First-principles data

r2SCAN run on Zr₃NbO₈ in P-43m (remark: without LO-TO splitting) finished: highest phonon wavenumber at q = 0 (without LO–TO splitting) = 661 cm⁻¹
PBEsol run on ZrWTi₂Si₄ in Pm finished: D(E) averaged from about 0.2 eV below to about 0.2 eV above E_F = 0.571 states/eV per atom, G_H = 97.01 GPa, Hill-averaged Young's modulus = 245.5 GPa, Poisson's ratio (Voigt–Reuss–Hill average) = 0.265, polycrystalline P-wave velocity = 6.739 km/s, polycrystalline shear wave velocity = 3.810 km/s
r2SCAN run on HfSn₂Se₆ in R-3 finished: computed energy gap = 0.43 eV
HSE06 run on Cs₂CdZn₂O₄ in C2/m finished: density ρ = 5.946 g/cm3, avg. NN distance r_NN = 2.245 Å, cell length a = 14.41 Å, unit-cell parameter b = 3.466 Å, unit-cell parameter c = 6.648 Å, cell angle beta (conventional cell) = 105.5 deg
r2SCAN run on NiAs-type BaO in P6₃/mmc finished: lowest ω_opt(Γ) (< 0 if imaginary) = 79.47 cm⁻¹, κ_l,avg (300 K) = 4.704 W/(m K), κ_L perpendicular to c at room temperature = 4.425 W/(m K), κ_L,c(300 K) = 5.260 W/(m K), mean κ_lat of the monoisotopic crystal at room temperature = 4.716 W/(m K) [experiment: BaO (Fm-3m): thermal conductivity 3 W/(m K) (300 K, experimental value quoted from Landolt-Börnstein), thermal conductivity 2.3 W/(m K) (300 K)]
HSE06+D3(BJ) run on SbInSe₂Te in Cm finished: computed direct gap E_g,dir = 0.204 eV
r2SCAN+D3(BJ) run on Zr₂SSe₂Te in Cm, uniaxial strain ε = -1.5% along [010] finished: mean atomic volume = 26.4 Å3/atom
HSE06 run on Cs3RbAs4H4 in P1 finished: average bond length from Rb to its 3 closest atoms = 3.025 Å
r2SCAN run on Ge₂BiSbTe₅ in Cm (remark: doubtful: the gap is so narrow that the bands may be inverted) finished: effective mass of electrons = 0.10 m₀
r2SCAN run on MgBe₂SeS₂ in Cc, uniaxial strain ε = +2.4% along [001] finished: lowest ω_opt(Γ) (< 0 if imaginary) = 96.11 cm⁻¹
r2SCAN+D3(BJ) run on FrRbK₂OI₂ in I4mm finished: ε_s = 6.3
HISS run on LaAlO₃ in Imma finished: computed energy gap = 5.94 eV [experiment: LaAlO3 (perovskite, R-3c): band gap 5.6 eV]